Calculated properties

VSn3S4Te4 (#156) | r2SCAN+rVV10 | average volume per atom: 26.3 Å^3/atom
Pb4O2TeSe (#38) | r²SCAN | average volume per atom: 26.4 Å^3/atom
CoAgRu6 (#10) | PBEsol | average volume per atom: 13.4 Å^3/atom
V2GaSn2 (#64) | PBE | average volume per atom: 17.9 Å^3/atom [observed: volume = 17.69 Å³/atom (diffraction)]
ordered In0.875Al0.125Sb (#25), uniaxial [001] strain of -1.5% | r²SCAN (remark: doubtful: the cell's symmetry or starting geometry may have kept it from a lower structure) | average volume per atom: 27.2 Å^3/atom
CoNiGeSi (#6), +1% biaxial strain parallel to (001) | MACE-MPA-0 (machine-learned potential) | average volume per atom: 12.7 Å^3/atom
Sc2Ti2WAl3 (I-4m2) | PBEsol | average volume per atom: 17.0 Å^3/atom
LiBrF6 (#166) | r²SCAN | average volume per atom: 16.0 Å^3/atom
C6H8N2O2 (#14), 1.5 GPa | rVV10 | average volume per atom: 7.9 Å^3/atom [observed: C6H8N2O2 (P21/c) at ambient pressure: volume = 9.13 Å³/atom (100 K, diffraction)]
MnCoGe (I4mm) | HISS (remark: doubtful: it relaxed to a cell whose proportions differ from the given one's by over 8%) | average volume per atom: 14.2 Å^3/atom
SrAu2Al2 (#129) | WC | average volume per atom: 21.0 Å^3/atom
Cs2AuH5 (#107), -2% biaxial strain parallel to (001) | optB88-vdW | average volume per atom: 21.8 Å^3/atom
NbPd6Cu (Cmmm), Cmmm order | PBEsol | average volume per atom: 14.4 Å^3/atom
Sn2Si4C5Ge (#25), 15 GPa | PET-OMat-S (machine-learned potential) | average volume per atom: 12.5 Å^3/atom
RbFeF6 (#166) | PBEsol | average volume per atom: 15.4 Å^3/atom
CaSbS3 (#148) | rev-vdW-DF2 | average volume per atom: 26.3 Å^3/atom
PbCu2SiTe4 (I222) | r²SCAN | average volume per atom: 28.7 Å^3/atom
hexagonal-diamond germanium (#194) | PBEsol | average volume per atom: 22.8 Å^3/atom [observed: Ge (Fd-3m): volume = 22.63 Å³/atom (298 K, diffraction)]
Fe4CoSn2 (#166), 6 GPa | r²SCAN | average volume per atom: 13.6 Å^3/atom
Ti5Mg2 (#12) | PBEsol | average volume per atom: 17.5 Å^3/atom
L12 TiPt3 (Pm-3m), -1% uniaxial strain along [110] | PBEsol+D3(BJ) | average volume per atom: 14.3 Å^3/atom [observed: unstrained TiPt3 (Pm-3m): volume = 14.80 Å³/atom (diffraction)]
Au3AgIn5 (#119) | r²SCAN | average volume per atom: 23.1 Å^3/atom
TiVRh (#13), 5 GPa | r²SCAN | average volume per atom: 14.0 Å^3/atom
ZnPd2Ag (Fm-3m) | HSE06 | average volume per atom: 15.3 Å^3/atom
Mo3Se4Te2 (#8), 4.5 GPa | rev-vdW-DF2 | average volume per atom: 20.6 Å^3/atom
ZrSnS4 (#115) | vdW-DF2 | average volume per atom: 25.8 Å^3/atom
LaFBr2 (R3m) | vdW-DF-cx | average volume per atom: 26.8 Å^3/atom
Fe6CN2 (#162), 15 GPa | MACE-MPA-0 (machine-learned potential) | average volume per atom: 8.9 Å^3/atom
CsVI6 (#216) | r²SCAN | average volume per atom: 44.8 Å^3/atom
silicon disulfide (#12) | PET-OMat-S+D3(BJ) (machine-learned potential) | average volume per atom: 16.8 Å^3/atom [observed: SiS2 (I-42d): volume = 21.34 Å³/atom (diffraction)]
SiSn (I-4m2) | PET-MAD-S 1.6 (machine-learned potential) | average volume per atom: 21.8 Å^3/atom
W3GaC2 (#194) | PET-MAD-S 1.6 (machine-learned potential) | average volume per atom: 12.3 Å^3/atom